DFT results

The (100) surface of CaAl4 (I4/mmm) (6.4 Å film) was studied in DFT-HSE06, where its work function Φ equals 4.17 eV.
Within DFT-PBEsol, the (110) surface of barium magnesium germanide BaMgGe (No. 198) (film thickness 5.1 Å) is found to have an electron affinity χ of 2.17 eV.
Within DFT-PBEsol, a Cu-on-Zn substitution in ZnMoO4 (zinc molybdenum oxide) (No. 13) (substituted fraction x = 1/4) is found to have a theoretical largest energy gap near the Fermi level of 1.017 eV and a theoretical electronic gap between occupied and empty levels of 0.000 eV. As measured, ZnMoO4 (P2/c) has an optical gap of 3.17 eV (at an unstated temperature, by optical absorption, on a powder of microcrystals).
The (110) surface of NbNi2 (Cmcm) (7.7 Å film) was studied in vdW-DF3-opt1 (remark: doubtful: it includes the strain energy of another functional's geometry), where its surface formation energy equals 2.53 J/m2.
Within r2SCAN+D3(BJ)-ATM, Zn substituting for Ga in GaAl2B2N5 (Imm2) (1 in 5) is found to have a total spin magnetic moment of the cell of 1 Bohr magnetons and a largest local magnetic moment (spin contribution) of 0.251 Bohr magnetons.
Within DFT-HSE06, a neutral Mg-on-Ru antisite defect in MgRu2Sn2 intermetallic (No. 127) (30 atoms per supercell) is found to have an average DOS within approximately ±0.4 eV of the Fermi level of 0.276 states/eV per atom.
The (11-20) surface of C1 F1 Fr1 O3 Pb1 (No. 187) (film thickness 13.5 Å) was studied in DFT (LDA), where its electron affinity χ equals 2.56 eV.
A neutral H interstitial in Hf4InN3 (P63/mmc) (48-atom cell, from the pure elements) was studied in DFT-PBEsol, where its E_form equals 0.10 eV.